Calculated properties

Pb2SnF6 (lead tin fluoride) (space group Imm2) by HSE06 => calculated bandgap 4.6 eV
YCdSbTe (space group P3m1) by HSE06 => calculated bandgap 0.5 eV
BeZrN2 (beryllium zirconium nitride) (space group Pnma) by HSE06 => calculated bandgap 3.0 eV
Tl5Se2Br (space group I4/mcm) by HSE06 => calculated bandgap 0.5 eV
Na2SiAs2 (space group Ibam) by HSE06 => calculated bandgap 1.3 eV
Rb2Ac2SeS3 (space group Pm) by DD-r2SCANH with spin-orbit coupling => calculated bandgap 4.3 eV
FeGe2S5 (space group Ccc2) by r²SCAN => calculated bandgap 0.8 eV
RaBa3Ta2O9 (radium barium tantalum oxide) (space group P-3m1) by HSE06 => calculated bandgap 4.7 eV
barium metaniobate (space group Amm2) by HSE06 => calculated bandgap 3.6 eV; vs measured: BaNb2O6 (C2221): band gap 3.77 eV (powder, diffuse reflectance)
AgHg2O2Cl (space group P6222) by HSE06 => calculated bandgap 1.5 eV
Be5Al3B4 (beryllium aluminum boride) (space group I-42m) by PBE => calculated bandgap 0.0 eV
potassium germanium iodide (space group P21/m) by HSE06 => calculated bandgap 2.7 eV
intermetallic MnAuZn (space group I4mm) by r²SCAN => calculated bandgap 0.0 eV
thallium iodide (space group I-43m) by r²SCAN => calculated bandgap 3.7 eV; vs measured: TlI (Cmcm): band gap 2.79 eV
intermetallic Rb2AuSn (space group I-42m) by HSE06 => calculated bandgap 0.9 eV
PbGeO3 (space group Pm-3m) by HSE06 with spin-orbit coupling => calculated bandgap 0.8 eV; vs measured: PbGeO3 (phase not stated): optical gap 3.94 eV (powder, nanostructure, flower-like microstructures of nanorods 100-300 nm wide, optical absorption edge)